DFT results

At the HSE12s level, Y<sub>2</sub>GaAlN<sub>4</sub> (space group P3m1) shows a calculated smallest direct gap of 2.987 eV.

At the HSE06 level, Sr<sub>2</sub>AuO<sub>2</sub>Br (space group R-3m) (at the lattice parameters of Ba<sub>2</sub>AuO<sub>2</sub>Br) shows a calculated smallest direct gap of 3.763 eV.

According to HSE06, 4H-SiC (space group P63mc) (+3% biaxial strain in the (10-10) plane, other dimensions held) has a calculated smallest direct gap of 4.239 eV. Experiment gives unstrained SiC (3C, F-43m) a smallest direct gap of 6.0 eV (298 K).

According to N12-SX, wurtzite BeTe (space group P6<sub>3</sub>mc) has a calculated smallest direct gap of 3.492 eV. As measured, BeTe (zinc blende, F-43m) has a smallest direct gap of 4.1 eV (300 K, optical reflection).

At the PBEsol level, MgNa<sub>2</sub>SnTe<sub>4</sub> (space group I-4) shows a calculated smallest direct gap of 1.367 eV.

At the DD-r2SCANH level, Na<sub>2</sub>ScSbSe<sub>4</sub> (space group P2/m) shows a calculated smallest direct gap of 2.103 eV.

According to HSE03, BaSeBr (space group Immm) has a calculated smallest direct gap of 2.594 eV.

At the LDA level, Be<sub>4</sub>CdTe<sub>5</sub> (space group I-4m2) shows a calculated smallest direct gap of 1.514 eV.

According to r²SCAN, Sr<sub>2</sub>TlTaO<sub>6</sub> (space group C2/m) has a calculated smallest direct gap of 2.837 eV.

At the HSE06 level, K<sub>2</sub>Tl<sub>3</sub>InBr<sub>6</sub> (space group C2) (ε<sub>biax</sub> = +1.5% in the (001) plane) shows a calculated smallest direct gap of 3.283 eV.

According to DD-PBE0, K<sub>2</sub>MgGeS<sub>4</sub> (space group I-42m) has a calculated smallest direct gap of 4.892 eV.

According to HISS, Cu2Al2SeSTe2 (space group C2) has a calculated smallest direct gap of 2.311 eV and a reciprocal of the direction-averaged inverse hole effective mass of 0.381 m_e.

At the HSE06 level, NaYRuH<sub>6</sub> (space group F-43m) (ε<sub>biax</sub> = -2.4% in the (111) plane) shows a calculated smallest direct gap of 4.032 eV.

According to WC, TiO2 (space group Pmmn) has a calculated smallest direct gap of 3.065 eV. Experimentally, TiO2 (anatase, I41/amd) has a smallest direct gap of 3.5 eV.

According to r²SCAN, GeSiO<sub>4</sub> (space group I4<sub>1</sub>md) (ε_[110] = +1%, uniaxial) has a calculated smallest direct gap of 3.989 eV.

At the B1WC level, Li3PSe4 (space group P-43m) (on the lattice of Li3PS4) shows a calculated smallest direct gap of 3.087 eV.

According to PBEsol, wurtzite GaP (ε<sub>biax</sub> = +1.5% in the (11-20) plane) has a calculated smallest direct gap of 1.254 eV. In experiments on GaP (P63mc), the band gap is 2.19 eV (nanostructure, film, 10 K, photoluminescence excitation).

At the HSE06 level, MgCd3S4 (space group P3m1) shows a calculated smallest direct gap of 2.522 eV.

At the r²SCAN level, B1 BeO shows a calculated smallest direct gap of 9.625 eV. Measurements on BeO (P63mc) find a band gap of 10.6 eV.

According to vdW-DF, ZrSnSSe<sub>3</sub> (space group P3m1) (P = 2 GPa) has a calculated smallest direct gap of 0.972 eV.

At the LMBJ level, NaSnAs (space group P3m1) shows a calculated smallest direct gap of 1.262 eV. When NaSnAs (P63mc) is measured, the smallest direct gap is 0.76 eV (powder, diffuse reflectance).

According to HSE06+D3, YSeI (space group Pmmn) (at the lattice parameters of YSI) has a calculated smallest direct gap of 3.020 eV.

At the HSE06 level, PbGaAlSe4 (space group P4/nbm) (on the lattice of PbGaAlS4) shows a calculated smallest direct gap of 2.160 eV.

At the AM05 level, HgGa<sub>4</sub>As<sub>4</sub>S (space group R3m) shows a calculated smallest direct gap of 0.256 eV.